* yttrium iridium oxide Y3IrO6 in R-3: r2SCANh calculated minimum direct band gap 3.54 eV, calculated fundamental gap including spin–orbit effects 3.34 eV, ρ_calc 6.78 g/cm³, formation energy with respect to competing phases 57 meV atom⁻¹
* intermetallic LiHg3 in P63/mmc: r2SCAN ρ_calc 11.76 g/cm³, formation energy with respect to competing phases 7 meV atom⁻¹, cohesive energy per atom 0.95 eV atom⁻¹, total DOS at the Fermi energy 0.27 per eV per atom
* actinium indium telluride Ac2InTe in R-3m, neutral vacant In site: r2SCAN+rVV10 change in total supercell magnetisation on introducing a vacancy 0.00 μ_B
* radium zirconium titanium oxide Ra8ZrTi7O24 in I4mm: r2SCAN enthalpy of formation -3.31 eV atom⁻¹
* calcium nickel antimonide Ca5Ni2Sb in I4/mcm, (001) face, NSP calculation: PBEsol electron work function 3.80 eV
* NiAs-type ZrTe in P63/mmc: r2SCAN+rVV10 V/N 23.8 Å^3/atom [experiment: volume 22.75 Å³/atom (diffraction)]
* copper zinc vanadium oxide Cu3ZnV4O14 in P1: r2SCAN+U incompressibility 72 GPa
* strontium magnesium silicide SrMg6Si2 in C2/m: r2SCAN enthalpy of formation -0.13 eV atom⁻¹
* CaGa2O4 in P21/c, Pt on Ga's site: r2SCAN, against HSE06's band edges donor depth below Ec 2.27 eV, defect acceptor level above the valence band edge 3.33 eV, ionization energy of the deepest defect level, measured from the nearer band edge 2.27 eV
* strontium gadolinium copper oxide Sr2GdCu3O7 in Pmmm: r2SCAN+U (on a learned potential's structures, which DFT didn't relax again where its forces were small, with any size correction from that potential's own relaxations) O vacancy migration barrier along the lowest-energy path 0.32 eV
* bismuth magnesium tin oxide Bi2MgSnO6 in P21/c: r2SCAN+rVV10 ρ_calc 8.64 g/cm³, formation energy with respect to competing phases 29 meV atom⁻¹, cohesive energy per atom 4.57 eV atom⁻¹
* yttrium aluminum nitride YAlN2 in Pna21, (110) face: r2SCAN specific surface energy 1.57 J m-2
* copper cobalt oxide Cu2CoO5 in C2/c, (10-1) face: RPBE (remark: on (10−1), next to O) RPBE energy of H2 fragments coadsorbed on neighboring sites -3.07 eV
* LaCrO3 in Pnma: HSE06 calculated minimum direct band gap 4.44 eV, ρ_calc 6.79 g/cm³, formation energy with respect to competing phases -108 meV atom⁻¹ [experiment: optical gap 3.4 eV (orthorhombic, optical measurement), density 6.7 g/cm³]
* Cr11Si24As in F222: r2SCANh enthalpy of formation 0.05 eV atom⁻¹
* V6O13 in Fmmm, neutral O vacancy, O-rich: r2SCAN defect formation energy 3.16 eV